Calculated properties

K<sub>3</sub>Se<sub>4</sub>V in I-43m, lattice parameters set to Tl<sub>3</sub>VSe<sub>4</sub> values
functional: TM
computed minimum direct band gap: 1.117 eV

Au2InAlS2Se2 in C2, -3% biaxial strain in the (010) plane
functional: DFT-LDA
computed minimum direct band gap: 1.755 eV

gamma-tungsten trioxide, -1% axial strain in the [100] direction
functional: DFT (PBEsol)
computed minimum direct band gap: 1.398 eV
experiment: unstrained WO3 (P21/c): smallest direct gap = 3.5 eV (direct optical gap, photoelectrochemical)

AgGaSe<sub>2</sub> (silver gallium selenide) in P-4m2, +2.4% axial strain in the [110] direction
functional: evGW0@r2SCAN
computed minimum direct band gap: 0.816 eV
experiment: unstrained AgGaSe2 (I-42d): band gap = 1.77 eV (optical transmission edge)

HfPtS<sub>6</sub>Zr in P3m1, (0001)-plane biaxial strain: +1.5%
functional: M08-SO
computed minimum direct band gap: 4.210 eV

GaN<sub>4</sub>Sc<sub>3</sub> in I4/mmm, pressurized to 2.5 GPa
functional: DFT-LDA
computed minimum direct band gap: 0.415 eV

Cd<sub>2</sub>Mg<sub>2</sub>SSe<sub>3</sub> in P3m1
functional: HISS
computed minimum direct band gap: 2.712 eV

ScVO4 in Cmcm
functional: r2SCAN0
computed minimum direct band gap: 5.665 eV
experiment: ScVO4 (I41/amd): optical gap = 3.49 eV (77 K, lowest band of the luminescence excitation spectrum)

Cd2Hg2SeS2Te in Pm, +2% uniaxial strain along [010]
functional: HSE06 hybrid DFT
computed minimum direct band gap: 0.404 eV

PbCdSSe in P63mc
functional: AM05
computed minimum direct band gap: 1.428 eV

high-pressure δ-vanadium pentoxide, shear strain of +4.5% between the [001] and [010] directions
functional: N12
computed minimum direct band gap: 1.466 eV
experiment: unstrained V2O5 (Pmmn): smallest direct gap = 2.3 eV (powder, diffuse reflectance)

SSeZn<sub>2</sub> in P3m1
functional: DFT-LDA
computed minimum direct band gap: 1.525 eV

NbO<sub>7</sub>Y<sub>3</sub> in Cmcm
functional: HSE06 hybrid DFT
computed minimum direct band gap: 4.562 eV
hole effective mass m<sub>h</sub>* harmonically averaged over directions: 1.843 mₑ
VRH shear modulus G: 87.87 GPa
VRH-averaged elastic modulus E: 220.5 GPa
Voigt-Reuss-Hill Poisson ratio ν<sub>VRH</sub>: 0.255
aggregate compressional wave velocity V<sub>P</sub>: 6.980 km/s
experiment: NbO7Y3 (Fm-3m): Young's modulus = 236 GPa

AlGa<sub>2</sub>N<sub>3</sub> in Imm2, (001)-plane biaxial strain: -1%
functional: M06
computed minimum direct band gap: 4.489 eV
experiment: AlGa2N3 (alloy, P63mc): band gap = 4.09 eV (film, photoluminescence peak)

Sr3V2O8 in R-3m, +3% biaxial strain in the (10-10) plane, other dimensions held
functional: HSE06 hybrid DFT
computed minimum direct band gap: 5.388 eV
experiment: unstrained Sr3V2O8 (R-3m): band gap = 3.45 eV (powder, 295 K, UV-visible diffuse reflectance)

CdNb2O6 in C2/m
functional: WC
computed minimum direct band gap: 3.448 eV

K<sub>4</sub>STe in R-3m, lattice parameters set to Rb<sub>4</sub>STe values
functional: PBEsol0
computed minimum direct band gap: 3.158 eV

InGeTe in R-3m
functional: HISS+SOC
remark: doubtful: the gap is so narrow that the bands may be crossed or inverted
computed minimum direct band gap: 0.021 eV

PbTe<sub>2</sub> in Pa-3
functional: HSE06 hybrid DFT
computed minimum direct band gap: 0.954 eV

AlAsPY in R3m
functional: sX-LDA
computed minimum direct band gap: 1.814 eV

NNaSn in P6<sub>3</sub>mc
functional: mTASK
computed minimum direct band gap: 2.840 eV

CaCs<sub>2</sub>Se<sub>2</sub> in Ibam
functional: DFT (PBEsol)
computed minimum direct band gap: 2.625 eV

CdHgSTe in R3m, -3.6% biaxial strain in the (10-10) plane
functional: HISS
computed minimum direct band gap: 0.166 eV
energy relative to the unstrained structure: 19.92 meV per atom
mean in-plane stress σ<sub>∥</sub> (positive = tensile): -2.949 GPa

rock salt calcium selenide in Fm-3m
functional: TASK
remark: doubtful: the run may have ended in a false, metastable or unconverged electronic or spin state
computed minimum direct band gap: 4.405 eV
experiment: smallest direct gap = 4.9 eV (NaCl structure, 2 K, at X)